Computed values

- Al$_{2}$MgSr [R3m]: HSE computed E$_{gap}$ 0.00 eV
- Al$_{6}$Ga$_{3}$ZrHf$_{2}$ [Fmmm], +0.8% (001) biaxial strain: PET-MAD-S 1.6 (machine-learned potential) (remark: without LO-TO splitting) highest-frequency Γ mode without LO–TO splitting 309 cm-1
- InLaSe$_{3}$ [P2$_{1}$/m]: GGA-PBEsol E$_{f}$ -1.20 eV atom⁻¹
- ZnGa2O4 [Imma]: GGA-PBEsol m$_{e}$* 0.22 m₀
- SnPt$_{2}$Rh [P4/mmm], -2.4% uniaxial deformation along [110]: r2SCAN+SOC computed E$_{gap}$ 0.00 eV
- strontium aluminate (SrAl$_{2}$O$_{4}$) [Pnma], at a pressure of 5 GPa: GGA-PBEsol volume 9.9 Å³ per atom [expt.: SrAl2O4 (P21) at ambient pressure: volume 13.71 Å³/atom (diffraction)]
- CsRbAgSb [Ama2]: PET-OMAD-S (machine-learned potential) (remark: without LO-TO splitting) highest-frequency Γ mode without LO–TO splitting 188 cm-1
- zinc selenide (ZnSe) [R3m]: HSE computed E$_{gap}$ 2.46 eV [expt.: ZnSe (F-43m): band gap 2.58 eV (298 K, direct)]
- TiAl2Si2 [P-3m1], on the lattice of ScAl2Si2: GGA-PBEsol ρ × λ parallel to the c axis 45.46 10⁻¹⁶ Ω m²
- ordered Mg$_{0.2}$Zn$_{0.8}$S$_{0.2}$Te$_{0.8}$ [I-4]: HSE computed E$_{gap}$ 2.39 eV
- Ti3Mg2 [R-3m], -0.8% biaxial strain in the (0001) plane: r²SCAN magnetic moment 0.43 μ_B/atom
- Nb10GaGe [C2/m]: r²SCAN mean separation ⟨d⟩ between germanium and its 14 closest neighbors 3.006 angstrom, mean separation ⟨d⟩ between gallium and its 14 closest neighbors 3.007 angstrom